Computed values

triclinic FeCuBr<sub>2</sub>I<sub>2</sub> (space group P1), +2% biaxial strain in the (001) plane / mTASK / largest spin moment on one atom 3.947 μB
tetragonal MnLi<sub>2</sub>SiSe<sub>4</sub> (space group I-42m) / MS2 / largest spin moment on one atom 4.293 μB
monoclinic CrTlIO<sub>6</sub> (space group C2), spins up-up-down / PBEsol+U / largest spin moment on one atom 1.740 μB / energy relative to the parallel start -10.42 meV per Cr atom
rhombohedral NiPdF<sub>6</sub> (space group R-3), spins up-up-down-down / mTASK / largest spin moment on one atom 1.778 μB
trigonal TiLiK<sub>2</sub>Cl<sub>6</sub> (space group P-3m1) / optB88-vdW / largest spin moment on one atom 0.882 μB
monoclinic Pd<sub>2</sub>CrO<sub>6</sub> (space group C2/m), spins alternating (001) planes / rev-vdW-DF2 / largest spin moment on one atom 1.976 μB / energy relative to the ferromagnetic start 0.86 meV per Cr atom
SrBiFeSnO6 (space group R3), on the lattice of SrBiFeTiO6 / B1WC / largest spin moment on one atom 4.137 μB
triclinic FeNaClBr<sub>3</sub> (space group P1) / N12 / largest spin moment on one atom 3.540 μB
triclinic RhV<sub>2</sub>SbO<sub>6</sub> (space group P1) / DFT (r2SCAN) / largest spin moment on one atom 1.880 μB
triclinic Zn<sub>2</sub>CuP<sub>2</sub>O<sub>8</sub> (space group P-1), -3.6% biaxial strain in the (100) plane, other dimensions held / DFT (r2SCAN) / largest spin moment on one atom 0.683 μB / energy relative to the unstrained cell 21.95 meV/atom / mean in-plane stress, positive in tension -9.167 GPa
monoclinic MnBa<sub>2</sub>B<sub>2</sub>O<sub>6</sub> (space group C2/m), spins alternating (010) planes / vdW-DF-cx / largest spin moment on one atom 4.548 μB
orthorhombic Cr<sub>2</sub>OSBr<sub>2</sub> (space group Pmmn), at 1 GPa / DFT (r2SCAN) / largest spin moment on one atom 2.747 μB
cubic FeLuSr<sub>2</sub>O<sub>6</sub> (space group Fm-3m), -2% biaxial strain in the (001) plane / DFT (r2SCAN) (remark: not the ground state) / largest spin moment on one atom 2.530 μB / energy relative to the unstrained cell 12.37 meV/atom / mean in-plane stress, positive in tension -7.859 GPa
hexagonal FeCuO<sub>2</sub> (space group P6<sub>3</sub>/mmc), spins up-down-up-down / PBEsol+SOC / largest spin moment on one atom 1.034 μB / largest orbital moment on one atom, in size 0.108 μB / energy relative to the parallel start 5.777 meV per Fe atom [experiment: FeCuO2 (R-3m): ordered moment 4.4 μB (for Fe, by neutron diffraction)]
CsKMoOF5 (space group Imm2), +1% biaxial strain in the (010) plane / DFT (r2SCAN) / largest spin moment on one atom 0.896 μB / energy relative to the unstrained cell -0.142 meV/atom / mean in-plane stress, positive in tension 0.182 GPa
Rb₄MoS₄ (space group P4̄3m), under +3.6% shear between [110] and [001] / HSE06@PBE / largest spin moment on one atom 1.348 μB